compound & space group & case & method & result & observed \\
\hline
1T-nickel ditelluride & - & - & r2SCAN+D4 & calculated band-gap energy 0.00 eV & band gap 0 eV (a metal, no gap) \\
Nb1 Ni4 P4 Zr4 & I4/m & - & r²SCAN & elongation of the equilibrium morphology 1.08; ECS flatness 1; dominant facet family's share of the equilibrium crystal shape (ECS) area 28 %; weighted surface energy of the Wulff shape 2.00 J m-2; formation energy E_f of 5 nm NPs -0.902 eV atom⁻¹; sphericity (Wulff construction) 0.96 & - \\
Ta3WMoAs4 & Cm & - & r²SCAN & net spin moment 0.00 Bohr magnetons per atom & - \\
In2(CN2)3 & R-3c & - & G0W0 with the Bethe-Salpeter equation (from r2SCAN) & calculated G0W0+BSE optical gap 3.69 eV; lowest direct excitonic transition energy from G₀W₀ and the Bethe–Salpeter equation 3.69 eV; calculated electron–hole binding energy counted in the optical gap E_opt 0.57 eV & - \\
Re1 Si16 Ti15 & Cm & - & r²SCAN & compression modulus 161 GPa & - \\
O7 Pr3 Sb1 & Cmcm & - & r²SCAN & compression modulus 137 GPa & - \\
orthorhombic calcium metatantalate & - & - & HSE06 & calculated minimum direct band gap 5.16 eV & - \\
tetragonal tungsten bronze Ba3Ta5O15 & - & - & r²SCAN & E_f -3.27 eV atom⁻¹ & - \\
N3 Sc1 Ti2(103) & Immm & - & r²SCAN & work function φ 2.46 eV & - \\
F7 Li1 Mn2 & C2/c & neutral missing Mn atom (VMn), manganese-rich environment & r2SCAN+U & ΔEf 8.23 eV & - \\
As1 Mg2 N3 & Cmc21 & - & HSE06 & HSE06 Fermi surface complexity factor for electrons 1; effective mass m* of electrons along the axis of smallest mass from the HSE06 hybrid functional 0.27 m_e; me* (HSE06, heaviest direction) 0.32 m_e; minimum same-k energy spacing from the lowest conduction band to the next near the conduction band minimum in HSE06 1.7 eV; assured electron complexity factor (HSE06) 1; assured DOS mass md* for electrons from HSE06 0.29 m_e & - \\
calcium hafnate & R3c & - & HSE06 & volume per atom 13.0 Å^3/atom & - \\